DFT results

GFN1-xTB (tight binding) predicts that Ge4 Si1 Sn1 (Imm2, orthorhombic) (3 GPa) has a lowest zone-center optical phonon frequency (negative if imaginary) of 25.53 cm^-1. DFT-PBEsol gives Cu1 Ru1 Zn1 Zr1 (Pmmm, orthorhombic) a lowest zone-center optical phonon frequency (negative if imaginary) of 124.6 cm^-1, a λ of 0.547 and a conduction-electron mean free path at room temperature of 3.912 nm. DFT-PBEsol predicts that O6 Pd2 Ti1 (P3̄1m, trigonal) has a CBM effective mass of 0.64 mₑ. HISS predicts that B1 Ga1 Nb2 (Cm, monoclinic) has a computed bandgap energy of 0.00 eV. PET-OMAD-S (machine-learned potential) predicts that SrGaAlS4 (P4/nbm) (remark: without LO-TO splitting) has a highest phonon wavenumber at q = 0 (without LO–TO splitting) of 473 cm^-1. DFT-HSE06 gives Mg3HgS4 (P-43m) (at 3 GPa) a computed bandgap energy of 3.15 eV. DFT-PBEsol predicts that Al2 Ru1 (Pnma, orthorhombic) has a compression modulus of 174 GPa. DFT-HSE06 predicts that O2 Rb1 Sc1 (P6₃/mmc, hexagonal) has a unit cell dimension a of 3.250 angstrom, a c-axis length of 12.78 angstrom, a mass per unit volume of 4.614 g cm⁻³, an average nearest-neighbour interatomic distance of 2.328 angstrom, a distance from scandium to the closest atom in its first coordination shell of 2.159 angstrom and a first-shell Sc bond distance (max.) of 2.159 angstrom. As measured, it has a = 3.25, c = 12.79 Å (β, X-ray diffraction). HISS gives As1 La1 Zn1 (P6₃/mmc, hexagonal) a compression modulus of 78 GPa. DD-RSH-CAM predicts that Al2 O4 Sr1 (C2, monoclinic) has a computed Eg (direct) of 8.433 eV. Experiment gives Al2 O4 Sr1 (P21) an optical gap of 6.5 eV (onset of fundamental absorption in VUV spectra). SevenNet-0 (machine-learned potential) gives Fe1 Ni2 Te4 (C2/m, monoclinic) a formation energy from the elements of -0.19 eV per atom. rev-vdW-DF2 predicts that Ge1 Mn2 (P6₃/mmc, hexagonal) (ε_biax = +1% in the (0001) plane, all other strains zero) has a total magnetic moment per atom of 1.43 μB/atom. DFT-HSE06 gives In1 Ni2 (Fd3̄m, cubic) a density of electronic states g(E) within roughly 0.2 eV on either side of the Fermi level of 0.751 states/eV per atom. TM gives Cs1 I3 K2 (P3̄m1, trigonal) a formation energy from the elements of -1.71 eV per atom. DFT-r2SCAN gives ZnAgGaSe2S (P1) a formation energy from the elements of -0.67 eV per atom. rSCAN gives TiNiCuIn (F-43m) a cell volume per atom of 14.3 Å3/atom.